| Compound | Symmetry | System | measured | Method | Remark | Result |
|---|---|---|---|---|---|---|
| cubic perovskite PbSnO₃ | #221 | - | - | hybrid DFT (HSE06) | doubtful: it includes the strain energy of another functional's geometry | formation energy -1.38 eV/atom |
| C16H8F2N2Te2 | P21/c | - | - | HLE17 | - | density of states within about 0.4 eV of the Fermi level 0.070 states/eV per atom |
| K₂TiWN₄ | #82 | - | - | MS-PBEl | - | formation energy -0.72 eV/atom |
| TaNbCN | C2/m | - | - | DFT (r2SCAN) | - | formation energy -0.97 eV/atom |
| FeAgCu₂ | #119 | - | - | DFT (PBEsol) | - | net magnetic moment 0.71 μB/atom |
| zinc-blende BeS | F-43m | +1.5% biaxial strain in the (111) plane | unstrained BeS (F-43m): band gap = 5.5 eV | optPBE-vdW | - | calculated band gap 3.29 eV |
| MgMnRu₂ | #166 | - | - | HSEsol | - | density of states within about 0.4 eV of the Fermi level 0.622 states/eV per atom; spin polarisation near the Fermi level -21.87 %; largest spin moment on one atom 3.935 μB |
| PtAg₆ | #139 | - | - | EAM (force field) | - | shear modulus (Hill average) 35.76 GPa; Young's modulus (Hill average) 97.13 GPa; elastic constant C11 196.9 GPa; elastic constant C12 70.54 GPa; elastic constant C13 96.28 GPa; elastic constant C33 123.7 GPa |
| C₁₄H₁₂N₂S₄ | #2 | at 2 GPa | - | r²SCAN+D4 | - | volume 10.0 Å³/atom |
| Mo₃Cr₂ | #123 | +2.4% uniaxial strain along [001] | - | OFR2 | - | density of states within about 0.2 eV of the Fermi level 0.629 states/eV per atom; energy relative to the unstrained cell 9.026 meV/atom; uniaxial stress, positive in tension 8.802 GPa |
| SnMg₂F₆ | #189 | -1% uniaxial strain along [0001] | - | DFT (PBEsol) | - | lattice constant a 5.114 Å; lattice constant c 5.353 Å; density 3.853 g/cm³; mean distance to the nearest neighbour 2.052 Å; shortest distance from Sn to its first shell of neighbours 2.436 Å; longest distance from Sn to its first shell of neighbours 2.436 Å |
| C₁₂H₁₄MnN₄O₁₄ | #2 | at 1 GPa | - | r²SCAN+rVV10 | - | lattice constant a 7.068 Å; lattice constant b 7.660 Å; lattice constant c 8.233 Å; density 2.069 g/cm³; mean distance to the nearest neighbour 1.163 Å; shortest distance from Mn to its first shell of neighbours 2.011 Å |
| hcp Sc | P63/mmc | - | volume = 24.81 Å³/atom (diffraction) | DFT (PBEsol) | - | volume 23.6 Å³/atom |
| 2H-TaS₂ | #194 | - | a = 3.34 Å (2H) | r²SCAN+D3(BJ) | - | mean distance to the nearest neighbour 2.467 Å; lattice constant a 3.321 Å; shortest distance from Ta to another atom 2.467 Å |
| CaBiSbB2O7 | R3 | - | - | TASK | - | mean electron effective mass 0.62 m_e |
| Fe₄CoSi₂ | #166 | - | - | MACE-MPA-0 (machine-learned potential) | - | elastic constant C44 71.77 GPa; Poisson's ratio (Hill average) 0.284; longitudinal speed of sound in a polycrystal 6.133 km/s; transverse speed of sound in a polycrystal 3.367 km/s; elastic Debye temperature 504.4 K |
| ordered Cd₀.₈Mg₀.₂S₀.₂Te₀.₈ | #160 | - | - | DFT (PBEsol) | - | lowest optical phonon at the zone centre (negative if imaginary) 20.59 cm⁻¹ |
| RhPdNi₂Ge₂ | #99 | -0.75% uniaxial strain along [100] | - | LAK | - | density of states within about 0.2 eV of the Fermi level 0.377 states/eV per atom |
| ordered Hf₀.₈Ti₀.₂Se₁.₆Te₀.₄ | #156 | - | - | hybrid DFT (HSE06) | - | calculated band gap 0.00 eV |
| Zr3Pd2PtIn3 | P-62m | - | - | MACE-MPA-0 (machine-learned potential) | - | formation energy -0.62 eV/atom |
| LiScTaCoCu₂Al₃ | #6 | +1.6% biaxial strain in the (001) plane | - | DFT (r2SCAN) | - | longest distance from Li to its first shell of neighbours 3.039 Å; strain normal to the (001) plane -1.621 % |
| Ta₅Hf₂ | #139 | - | - | DFT (PBEsol) | - | calculated band gap 0.00 eV |
| ordered Cd₀.₂₅Hg₀.₇₅S₀.₅Te₀.₂₅Se₀.₂₅ | #38 | - | - | sX-LDA | - | calculated band gap 0.00 eV |
| ZrSn₂Se₃S₃ | #146 | - | - | HSE06+D3(BJ) | - | calculated smallest direct gap 1.550 eV |
| Hf₂InC MAX phase | #194 | - | - | DFT (PBEsol) | - | volume 17.2 Å³/atom |
| C₂₃H₁₁F₅O₂S₂ | #2 | at 0.5 GPa | C23H11F5O2S2 (P-1) at ambient pressure: volume = 11.21 Å³/atom (293 K, diffraction) | HSE06+D3(BJ) | doubtful: the cell isn't fully relaxed | volume 10.4 Å³/atom |
| CS₁₄ | #166 | - | - | r²SCAN+D3(BJ) | - | mean electron effective mass 0.58 m_e |
| C6Cl6 | P21/c | - | - | rVV10 | - | mean electron effective mass 0.75 m_e |
| Ca₂HgC₃N₆ | #12 | on the lattice of Cd2HgC3N6 | - | GLLB-SC | - | calculated band gap 3.09 eV |
| L10 PtFe | #123 | -0.8% biaxial strain in the (001) plane | - | PET-OMat-S (machine-learned potential) | not the ground state | energy relative to the unstrained cell 2.405 meV/atom; mean in-plane stress, positive in tension -3.841 GPa |
| AuAgCl₆ | #149 | at 1 GPa | - | MS1 | - | calculated smallest direct gap 0.649 eV |
| YTaGe | #129 | - | - | GAM | - | volume 21.1 Å³/atom |